GGA-PBEsol predicts that HfZrO4 (I41/a, tetragonal) has a formation energy per atom of -3.6 eV atom⁻¹. r2SCAN meta-GGA gives the (11-20) surface of Al2PAs (R3m) (7.9 Å film) (remark: doubtful: it includes the strain energy of another functional's geometry) a surface energy per unit area of 0.9 J/m^2. GGA-PBEsol predicts that the Fe_Mo defect (next to 5 S and 1 Se) in WMoS3Se (Cm, monoclinic) (1 out of 4) has a total magnetic moment per cell of 2 μ_B and a max. atomic spin moment ms of 1.962 μ_B. GGA-PBEsol gives the (010) surface plane of Nb2WVO8 (Cmm2, orthorhombic) (thickness t = 6.8 Å) (remark: not the ground state) a spin polarisation in the vicinity of the Fermi level of -22.09 % and a max. atomic spin moment ms of 1.263 μ_B. r2SCAN meta-GGA gives the (11-20) surface of HfVN2 (P-6m2) (7.3 Å film) an electron work function of 3.9 eV. DFT-LDA gives the (11-20) surface of Sc2InAlN4 (R-3m) (7.9 Å film) a calculated smallest direct gap of 0.773 eV. GGA-PBE predicts that rock-salt NbC (Fm-3m) has a density of states within about 0.2 eV of the Fermi energy of 0.363 states/eV per atom and a Fermi-surface average of vF of 8.174 10⁵ m/s. GGA-PBEsol predicts that the O_N defect (site 1 of 2) in beta-Si3N4 (P63/m, hexagonal) (1 out of 16) has a lattice parameter along the a axis of 7.648 Å, a c of 2.923 Å, an average distance from the dopant site to its 3 nearest neighbors of 1.812 Å and a change in cell volume per atom of 0.961 %. GGA-PBEsol predicts that V4GaS8 (F-43m, cubic) has a total magnetic moment per atom of 0.3 μ_B/atom. In experiments on V4GaS8 (F-43m), the saturation moment per atom is 0.062 μB. MACE-MPA-0 (machine-learned potential) gives Ta4Nb2C3 (Cm, monoclinic) a θD^el of 405.5 K. PBE+D3 gives CdHg3Zn2Te6 (P1, triclinic) (remark: doubtful: the gap is so narrow that the bands may be crossed or inverted) a calculated Eg of 0.1 eV. GGA-PBE predicts that the Cl_B defect in YB2C2 (P4/mbm, tetragonal) (1 out of 16) has a density of states within about 0.4 eV of the Fermi energy of 0.150 states/eV per atom. r2SCAN meta-GGA predicts that alpha-CsPbI3 (Pm-3m) has a mass per unit volume of 4.703 g/cc, an average nearest-neighbor distance of 3.431 Å and a mean Pb–neighbor distance (6 nearest neighbors) of 3.169 Å. GGA-PBEsol predicts that the (001) surface of ZrGe (Fm-3m) (5.4 Å film) has an average nearest-neighbor distance of 2.736 Å, an extent of the slab's atomic coordinates along the surface normal of 3.151 Å and a minimum nearest-neighbour distance of 2.736 Å. PW91 predicts that the (100) surface plane of FeMoSi2 (P21, monoclinic) (thickness t = 14.0 Å) has a density of states within about 0.2 eV of the Fermi energy of 0.778 states/eV per atom, a spin polarisation in the vicinity of the Fermi level of -2.24 % and a max. atomic spin moment ms of 1.672 μ_B. GGA-PBEsol predicts that the (100) surface plane of Cu3Si (I4/mmm, tetragonal) (thickness t = 7.2 Å) has a density of states within about 0.2 eV of the Fermi energy of 0.260 states/eV per atom. DFT-LDA predicts that SnGeSi2O8 (C2, monoclinic) has a hole effective mass (harmonic mean over directions) of 2.523 mₑ. GGA-PBE predicts that the (010) surface plane of Ta2O5 (Pmmn, orthorhombic) (thickness t = 13.1 Å) has an electron affinity (EA) of 4.6 eV. When Ta2O5 (phase not stated) is measured, the electron affinity is 3.2 eV. GGA-PBE predicts that the (001) surface plane of TiN (thickness t = 8.4 Å) has a density of states within about 0.2 eV of the Fermi energy of 0.529 states/eV per atom. GGA-PBEsol gives Ni2GeSi (Pmn21, orthorhombic) an average volume per atom of 12 Å³ per atom. r2SCAN meta-GGA predicts that Si2GeSn (R3m) has a calculated Eg of 0.2 eV. r2SCAN meta-GGA gives the (0001) surface plane of CrSi2 (P6422, hexagonal) (thickness t = 8.4 Å) a calculated Eg of 0.0 eV. When bulk CrSi2 (C40, P6222) is measured, the band gap is 0.35 eV (thermal gap, resistivity and Hall effect). GGA-PBE gives the (11-20) surface plane of MgZrSb2 (R-3m, rhombohedral) (thickness t = 8.1 Å) (remark: doubtful) a density of states within about 0.2 eV of the Fermi energy of 0.249 states/eV per atom. GGA-PBE predicts that the (100) surface plane of TaNbP2 (Imm2, orthorhombic) (thickness t = 5.0 Å) has an average nearest-neighbor distance of 2.458 Å, an extent of the slab's atomic coordinates along the surface normal of 3.354 Å and a minimum nearest-neighbour distance of 2.370 Å. r2SCAN meta-GGA gives the Se_Sb defect in In3P2Sb (P3m1, trigonal) (1 out of 4) a lattice parameter along the a axis of 4.323 Å, a c of 10.60 Å, an average distance from the dopant site to its 4 nearest neighbors of 2.758 Å and a change in cell volume per atom of -0.533 %. DFT-LDA gives RbF (Fm-3m, cubic) an average volume per atom of 20 Å³ per atom. Experiment gives RbF (Fm-3m) a volume of 22.43 Å³/atom (diffraction). GGA-PBE predicts that the Pb_W defect in TaWMoN3 (R3, rhombohedral) (+0.75% biaxial strain in the (0001) plane, 1/4 doping) has a substitution energy of 3.6 eV. optB86b-vdW gives WTiSe4 (P-6m2, hexagonal) a density of states within about 0.4 eV of the Fermi energy of 0.319 states/eV per atom. HSE06@PBE gives the (10-11) surface plane of GaInO3 (R-3, rhombohedral) (thickness t = 8.6 Å) a calculated smallest direct gap of 2.747 eV. Measurements on bulk GaInO3 (β-Ga2O3 type, C2/m) find a band gap of 3.3 eV (approximate). PET-OMat-S (machine-learned potential) gives the Vac_Pd^{0} defect in hexagonal close-packed Pd (36-site supercell, all Δμ = 0 relative to the elemental phases) a formation energy of 1.1 eV. Experimentally, Pd (fcc, Fm-3m) has a vacancy formation energy of 1.85 eV. PBE+D3(BJ) gives Sb4Se3S3 (C2/m, monoclinic) a formation energy per atom of -0.3 eV atom⁻¹. GGA-PBEsol gives the (110) surface of Co2FeAl (Fm-3m) (4.0 Å film) a density of states within about 0.2 eV of the Fermi energy of 1.017 states/eV per atom, a spin polarisation in the vicinity of the Fermi level of -50.34 % and a max. atomic spin moment ms of 2.589 μ_B.